First-principles data

| Compound | Space group | Case | experiment | Functional | Result |
|---|---|---|---|---|---|
| Cu2ZnSnSe3S | P1 | - | - | DFT-r2SCAN | ρ 5.42 g cm⁻³; energy relative to competing phases 16 meV atom⁻¹; E_coh 3.38 eV atom⁻¹ |
| IrTe2 | P-3m1 | - | density 10.3 g/cm³ (X-ray density) | r2SCAN+rVV10 | ρ 10.15 g cm⁻³; energy relative to competing phases 36 meV atom⁻¹; E_coh 4.46 eV atom⁻¹; total DOS at the Fermi energy 0.57 per eV per atom |
| (011)-oriented NiAuIn surface | Imma, orthorhombic | - | - | RPBE | ΔE_H (RPBE) -0.296 eV; RPBE-calculated adsorption energy E_ads for CO -1.11 eV; ΔE_H* − ΔE_CO* from RPBE 0.81 eV |
| Zn32O16TeS15 | I-4 | start: r²SCAN | - | GW (G0W0@r2SCAN) | calculated electronic band gap 2.53 eV |
| SnSb2Te4 | R-3m, rhombohedral | - | volume 31.94 Å³/atom (diffraction) | r2SCAN+rVV10 | cell volume per atom 32.9 Å3/atom |
| Sr4SnN4 | P-1, triclinic | - | - | DFT-r2SCAN | cell volume per atom 19.3 Å3/atom |
| (001)-oriented Ti2PtAl3 surface | Cmmm, orthorhombic | - | - | DFT-r2SCAN | surface energy γ 2.00 J/m^2 |
| Zr2V3Ni | P63/mmc, hexagonal | - | - | DFT-r2SCAN | magnetic moment per atom 0.00 μB per atom |